In4Ga3ScN8 (Pm); MACE-MPA-0 (machine-learned potential) (remark: without LO-TO splitting); maximum zone-center phonon frequency (no LO-TO splitting): 636 cm⁻¹
As1 Rb1 Te2 (P4/mbm, no. 127), constrained to the KAsTe2 lattice; DFT (r2SCAN); mean density of states in a window of roughly ±0.2 eV centred on E_F: 0.612 states/eV per atom
Al3 Co2 Cu1 W2 (Pmmm, no. 47), biaxially strained by +0.75% in the (100) plane; vdW-DF-cx; calculated electronic band gap: 0.0 eV
Co1 O1 Pd1 Se1 (R3m, no. 160); CHGNet 0.3.0 (machine-learned potential); V/N: 15 Å³ per atom
Al1 Fe2 Rh1 (P4/mmm, no. 123); DFT (PBEsol); net spin moment: 1.1 Bohr magnetons per atom
Cs4 S3 Sn1 Te1 (Imm2, no. 44), ordered Cm structure with 33% unlike-atom pairs; PW91 (remark: doubtful: it includes the strain energy of another functional's geometry); ΔH_f: -1.0 eV per atom
vaesite (nickel disulfide), biaxially strained by +1% in the (001) plane; PET-MAD-S 1.6 (machine-learned potential); ΔE vs. the undeformed cell: 0.896 meV atom⁻¹; mean biaxial stress (tension positive): 1.041 GPa
Ge1 Pd1 W1 (P-62m, no. 189); DFT (PBEsol) (remark: doubtful: it includes the strain energy of another functional's geometry); ΔH_f: 0.1 eV per atom
Cu1 Sn1 (R-3m, no. 166); DFT (r2SCAN); calculated electronic band gap: 0.0 eV
Ta1 Ti1 (Cmmm, no. 65), constrained to the TiMo lattice; PET-MAD-S 1.6 (machine-learned potential) (remark: without LO-TO splitting); maximum zone-center phonon frequency (no LO-TO splitting): 230 cm⁻¹
As3 Ga4 P1 (P3m1, no. 156), under an applied pressure of 1.5 GPa; PW91; calculated electronic band gap: 0.5 eV; vs experiment: As3 Ga4 P1 (alloy, F-43m): band gap 1.72 eV (film, photoluminescence)
Al1 In2 O6 Sc1 (R3, no. 146), biaxially strained by +1.2% in the (10-10) plane; DFT (r2SCAN) (remark: doubtful); directionally averaged hole effective mass (harmonic mean): 2.796 m_0
Ge1 Hf1 O7 Y2 (Cm, no. 8); r2SCAN+rVV10 (remark: doubtful); directionally averaged hole effective mass (harmonic mean): 5.457 m_0
F9 Mn1 Rb1 Zn3 (P-6c2, no. 188); PBE+U; largest local spin magnetic moment μ_spin: 4.680 μ_B
Ge1 S14 Sb8 Sn1 (P2/m, no. 10); rev-vdW-DF2; ΔH_f: -0.4 eV per atom
Hf1 S8 Sn1 Zr2 (C2/m, no. 12), biaxially strained by +3% in the (001) plane; DFT (PBE); largest Sn–ligand distance in the first coordination shell: 2.612 Å; out-of-plane strain ε_⊥ for the (001) orientation: -1.371 %